Simulation summary

rhombohedral YLuSc2O6 (R3, rhombohedral), neutral Sc_i, 40-atom supercell by r2SCAN -> calculated maximum gap around the Fermi energy 4.041 eV, calculated electronic gap between occupied and empty levels 0.000 eV
tetragonal CsCaHF2 (P4/mmm, tetragonal) by HSE06 -> calculated maximum gap around the Fermi energy 5.576 eV, calculated electronic gap between occupied and empty levels 5.576 eV
orthorhombic CsNaTiO3 (Cmcm, orthorhombic), H_O (6-fold site), substitution level 1/18 by PBEsol -> calculated maximum gap around the Fermi energy 3.445 eV, calculated electronic gap between occupied and empty levels 0.099 eV
chalcopyrite ZnSnSb2, Hf_Zn, substitution level 1/8 by HSE06 -> calculated maximum gap around the Fermi energy 0.303 eV, calculated electronic gap between occupied and empty levels 0.000 eV; vs observed: undoped ZnSnSb2 (chalcopyrite, I-42d): band gap = 0.4 eV
Mg15BeC32 (Immm) by SCAN -> calculated maximum gap around the Fermi energy 2.932 eV, calculated electronic gap between occupied and empty levels 2.932 eV
rhombohedral Pb3SnSe2Te2 (R3m, rhombohedral), neutral Te_Se (next to 6 Pb), 32-atom supercell by LAK -> calculated maximum gap around the Fermi energy 0.782 eV, calculated electronic gap between occupied and empty levels 0.782 eV
monoclinic TeSe2 (C2, monoclinic) by rVV10 -> calculated maximum gap around the Fermi energy 0.372 eV, calculated electronic gap between occupied and empty levels 0.372 eV
chalcopyrite AgAlS2, Sn_S, doped with 5% tin by PBEsol -> calculated maximum gap around the Fermi energy 0.518 eV, calculated electronic gap between occupied and empty levels 0.193 eV; vs observed: undoped AgAlS2 (chalcopyrite, I-42d): band gap = 3.13 eV
orthorhombic NbCl2BrI (Immm, orthorhombic), F_Cl, substitution level 1/12 by HSE06+D3(BJ) -> calculated maximum gap around the Fermi energy 1.990 eV, calculated electronic gap between occupied and empty levels 1.990 eV
cubic BaSrAgSb (F-43m, cubic), neutral Sr_Sb, 32-atom supercell by r²SCAN+D3(BJ)-ATM -> calculated maximum gap around the Fermi energy 0.220 eV, calculated electronic gap between occupied and empty levels 0.000 eV
orthorhombic AlBN2 (Imm2, orthorhombic) by mTASK -> calculated maximum gap around the Fermi energy 4.031 eV, calculated electronic gap between occupied and empty levels 4.031 eV
GeSi13 (P1), neutral Ge-on-Si antisite (site 4 of 7), 42-atom cell by DD-PBE0 -> calculated maximum gap around the Fermi energy 0.954 eV, calculated electronic gap between occupied and empty levels 0.954 eV
monoclinic Sr2MgTeO6 (C2/m, monoclinic), Se_O (5-fold site), substitution level 1/24 by HSE06 -> calculated maximum gap around the Fermi energy 3.691 eV, calculated electronic gap between occupied and empty levels 3.691 eV
thortveitite-type In2Si2O7, W_Si, doped with 25% tungsten by DD-RSH-CAM -> calculated maximum gap around the Fermi energy 3.471 eV, calculated electronic gap between occupied and empty levels 2.506 eV, total spin magnetic moment of the cell 2 μ_B, maximum atom-resolved spin moment 0.979 μ_B
Ge2Sb4Se3Te5 (Cm) by r²SCAN+rVV10 -> calculated maximum gap around the Fermi energy 0.203 eV, calculated electronic gap between occupied and empty levels 0.203 eV
monoclinic Sn5S6Se4 (Cm, monoclinic), Al_Sn (next to 6 S), substitution level 1/10 by HSE06+D3(BJ) -> calculated maximum gap around the Fermi energy 1.294 eV, calculated electronic gap between occupied and empty levels 0.000 eV; vs observed: undoped SnS1.2Se0.8 (alloy, P-3m1): optical gap = 1.71 eV (300 K, piezoreflectance)
hexagonal SnBr2 (P6_3/m, hexagonal) by HSE06 -> calculated maximum gap around the Fermi energy 3.189 eV, calculated electronic gap between occupied and empty levels 3.189 eV; vs observed: SnBr2 (Pnma): band gap = 3.5 eV (single crystal, 300 K, optical absorption)
orthorhombic RaMg2S3 (Immm, orthorhombic) by DD-r²SCANH -> calculated maximum gap around the Fermi energy 3.931 eV, calculated electronic gap between occupied and empty levels 3.931 eV
CuSiO3 (Pmma), Sc substituting for Cu, 12.5% Sc by r²SCAN+D3(BJ) (remark: not the ground state) -> calculated maximum gap around the Fermi energy 1.338 eV, calculated electronic gap between occupied and empty levels 0.000 eV; vs observed: undoped CuSiO3 (dehydrated dioptase, R-3): band gap = 3.52 eV (powder, 300 K, UV-VIS reflectance)
CdHgZnTe3 (P3m1), neutral Te vacancy (site 6 of 6), 36-atom cell by vdW-DF-cx -> calculated maximum gap around the Fermi energy 0.599 eV, calculated electronic gap between occupied and empty levels 0.599 eV
BaAuSb (P63/mmc) by HSEsol (remark: doubtful) -> calculated maximum gap around the Fermi energy 0.257 eV, calculated electronic gap between occupied and empty levels 0.257 eV
orthorhombic Pb3SnSe3Te (Amm2, orthorhombic), neutral Pb_Sn, 32-atom supercell by SOGGA11-X -> calculated maximum gap around the Fermi energy 1.560 eV, calculated electronic gap between occupied and empty levels 1.560 eV
cubic Sn2F3Cl (P2_13, cubic) by RS-DDH -> calculated maximum gap around the Fermi energy 5.453 eV, calculated electronic gap between occupied and empty levels 5.453 eV
hexagonal NaLiTe (P-62m, hexagonal) by optB88-vdW+SOC -> calculated maximum gap around the Fermi energy 2.193 eV, calculated electronic gap between occupied and empty levels 2.193 eV
delafossite AgInO2, Hf_In, substitution level 1/7 by HSE06 -> calculated maximum gap around the Fermi energy 1.602 eV, calculated electronic gap between occupied and empty levels 0.000 eV; vs observed: AgInO2 (R-3m): optical gap = 2.1 eV (from a Tauc plot, at an unstated temperature, by diffuse reflectance, on a powder)
Pb4Sn4Se3Te5 (Cm), neutral Pb vacancy (site 1 of 3), 32-atom cell by r2SCAN -> calculated maximum gap around the Fermi energy 0.623 eV, calculated electronic gap between occupied and empty levels 0.000 eV
tetragonal ZnAl2Se4 (P-42m, tetragonal), neutral Va_Al, 56-atom supercell by HSE06 (remark: doubtful) -> calculated maximum gap around the Fermi energy 1.448 eV; vs observed: undoped ZnAl2Se4 (I-4): band gap = 3.52 eV (13 K, optical energy gap)
tetragonal SrHfO3 (I4/mcm) by PBEsol0 -> calculated maximum gap around the Fermi energy 6.456 eV, calculated electronic gap between occupied and empty levels 6.456 eV; vs observed: SrHfO3 (cubic perovskite, Pm-3m): band gap = 6.1 eV
orthorhombic Ga5AlSb6 (Pmm2, orthorhombic), neutral H_i, 24-atom supercell by HSE06 (remark: doubtful) -> calculated maximum gap around the Fermi energy 0.573 eV
monoclinic GaTe (C2/m), Cl substituting for Te (site 3 of 3), 1 in 18 by LDA -> calculated maximum gap around the Fermi energy 0.723 eV, calculated electronic gap between occupied and empty levels 0.000 eV; vs observed: undoped GaTe (monoclinic layered, C2/m): band gap = 1.66 eV (photoluminescence)
scheelite ZrGeO4, Zn_Zr, substitution level 1/8 by HSEsol -> calculated maximum gap around the Fermi energy 4.878 eV, calculated electronic gap between occupied and empty levels 0.100 eV, total spin magnetic moment of the cell 2 μ_B, maximum atom-resolved spin moment 0.246 μ_B
triclinic Li4TeO5 (P-1, triclinic), Mg_Li (site 2 of 5), substitution level 1/16 by HSE06 -> calculated maximum gap around the Fermi energy 4.133 eV, calculated electronic gap between occupied and empty levels 0.000 eV